Calculated properties

[DFT (PBE)] GdPd2Bi in Fm-3m, no. 225: ΔEf = -0.72 eV/atom
[r2SCAN meta-GGA] Ca3Pd8Sn3 in Pm-3m, no. 221: ΔEf = -0.56 eV/atom
[r2SCAN meta-GGA] K2C2 in Pnma, no. 62: calculated volume deformation potential aV of the bandgap = -0.75 eV, hydrostatic pressure coefficient of Eg = 38.3 meV per GPa, calculated change in the minimum direct gap per unit volumetric strain = -0.76 eV
[r2SCAN meta-GGA] delafossite AgAlO2 in R-3m, no. 166: theoretical density = 6.28 g/cc, energy above the convex hull of competing phases = -59 meV/atom
[r2SCAN meta-GGA] WMn4B5 in I4_1/a, no. 88: volume = 9.0 Å³/atom
[r2SCAN meta-GGA] Sc3Ni2CuGa3 in P-62m, no. 189: volume = 15.6 Å³/atom
[r2SCAN meta-GGA] L10 AgAu in P4/mmm, no. 123: net magnetic moment μ = 0.00 μ_B/atom
[a learned potential, on a structure that the potential relaxed and DFT didn't] Na3SiO4 in C2, no. 5: mean atomic volume of the structure optimised with a machine-learned potential and not with DFT = 13.19 Å³/atom, MLIP formation energy (MLIP-relaxed structure, no DFT relaxation) = -2.217 eV/atom, MLP-predicted formation energy with respect to competing phases for a structure relaxed by the MLP only, without DFT = 129 meV/atom
[r²SCAN+D4] C3O3N3Cl3 in C2/c, no. 15: calculated Eg (direct) = 3.70 eV
[r²SCAN+rVV10] RbBe2F5 in P321, no. 150: volume = 13.8 Å³/atom; vs experiment: RbBe2F5 (P1): volume = 14.31 Å³/atom (diffraction)
[HSEsol] Cd2GeSe4 in Pnma: volume = 25.2 Å³/atom
[PET-OMat, by classical dynamics at 300 K] Cu2NiO3 in C2/m, temperature: 1200: linear expansion coefficient α at 300 K from uMLIP molecular dynamics = 12.8 ppm/°C
[r2SCAN meta-GGA] NaLuW2O8 in P-3m1, no. 164: calculated band gap Eg = 5.14 eV
[r2SCAN meta-GGA] NaB3CN2 in Cmcm, no. 63: compression modulus = 110 GPa
[r2SCAN meta-GGA] NiTeSe in C2/m: ΔEf = -0.27 eV/atom
[the learned potential PET-OMATPES, at its own relaxed structure and not DFT's] NaCoPt2O6 in R3, no. 146: MLIP-relaxed volume = 13.09 Å³/atom, ML-potential formation energy at its own relaxed geometry = -0.993 eV/atom, energy above hull (E_hull) from relaxation with only a machine learning interatomic potential = 7 meV/atom
[r²SCAN+rVV10] AgBiP2S6 in P-1, no. 2: ΔEf = -0.35 eV/atom
[PBE force theorem] Fe5Ir3 in Im-3m, no. 229, transition: Curie: Curie–Weiss temperature from the magnetic force theorem = 763 K
[PBEsol, fully quasi-harmonic] CsUSbO6 in Imma, no. 74: direction-averaged CLTE (PBEsol, full QHA, T = 300 K) = 5.3 ppm/°C
[r2SCAN meta-GGA] Mg2Hg4Si3Te11 in P1: ΔEf = -0.27 eV/atom
[r²SCAN+rVV10] V3Ni2Si in Fd-3m: volume = 12.3 Å³/atom
[r2SCAN meta-GGA] LaNbN3 in R-3c, no. 167: net magnetic moment μ = 0.20 μ_B/atom
[r²SCAN+rVV10] NaTbSe2 in R-3m, no. 166: volume = 25.2 Å³/atom
[r2SCAN meta-GGA] MnCo4Al in Cmmm, no. 65: largest local moment = 3.34 Bohr magnetons, magnetization = 1.69 T, abs((N_↑ − N_↓)/(N_↑ + N_↓)) at EF = 29 %, energy of the lowest non-ferromagnetic order relative to the ferromagnetic state = 140.5 meV per magnetic atom
[HSE06 hybrid DFT] chalcopyrite MgSiN2 in I-42d, no. 122: calculated band gap Eg = 4.75 eV; vs experiment: MgSiN2 (Pna21): band gap = 5.6 eV (X-ray emission and absorption)
[r2SCAN meta-GGA] HfNbOs2 in Fm-3m, no. 225, (111)-oriented surface: workfunction = 3.46 eV
[r²SCAN+rVV10] Mn2NBr in R-3m, no. 166: volume = 14.8 Å³/atom
[r2SCAN meta-GGA] EuPt5 in P6/mmm, no. 191: calculated band gap Eg = 0.00 eV
[r²SCAN+rVV10] ScSi2O4(OH)3 in P1, no. 1: net magnetic moment μ = 0.00 μ_B/atom
[HSE06 hybrid DFT] Tl6ThI10 in P-1: calculated Eg (direct) = 3.13 eV
[r2SCAN meta-GGA] ZnSO4 in P-1, no. 2: theoretical density = 2.10 g/cc, energy above the convex hull of competing phases = 40 meV/atom, cohesive energy Ec = 4.16 eV/atom; vs experiment: ZnSO4 (Pnma): density = 3.8 g/cm³, cohesive energy = 2389 kJ/mol (enthalpy of atomisation at 298.15 K)
[PBE force theorem, Monte Carlo] Co2NiPt in P4/mmm, no. 123, transition: Curie: magnetic ordering temperature TC (force theorem) = 1096 K